First-principles data

[r2SCAN] Mn3As (Cmcm): V/N = 15 A^3/atom
[r2SCAN] La2TiN3 (C2/c): V/N = 16 A^3/atom
[r2SCAN+rVV10] KInTe2 (I4/mcm): V/N = 34 A^3/atom [experiment: volume = 33.53 Å³/atom (diffraction)]
[r2SCAN] Ag3CuCl4 (Pmn21): V/N = 23 A^3/atom
[r2SCAN+U] cupromolybdite (Cu3Mo2O9): V/N = 14 A^3/atom [experiment: volume = 13.74 Å³/atom (diffraction)]
[PBE0] CuMg8Al15O32 (R-3m): V/N = 9 A^3/atom
[r2SCAN] PbBi4S7 (C2/m): V/N = 27 A^3/atom
[r2SCAN+rVV10] CaTiSb2 (R-3m): V/N = 26 A^3/atom
[r2SCAN+rVV10] ZrNbGa (I4/mmm): V/N = 19 A^3/atom
[PBEsol] Cr47SiC48 (P-62m): V/N = 8 A^3/atom
[r2SCAN+rVV10] Zn5Te4Se (I-4): V/N = 27 A^3/atom
[r2SCAN] Ca2Os3B5 (C2): V/N = 14 A^3/atom [experiment: volume = 14.06 Å³/atom (diffraction)]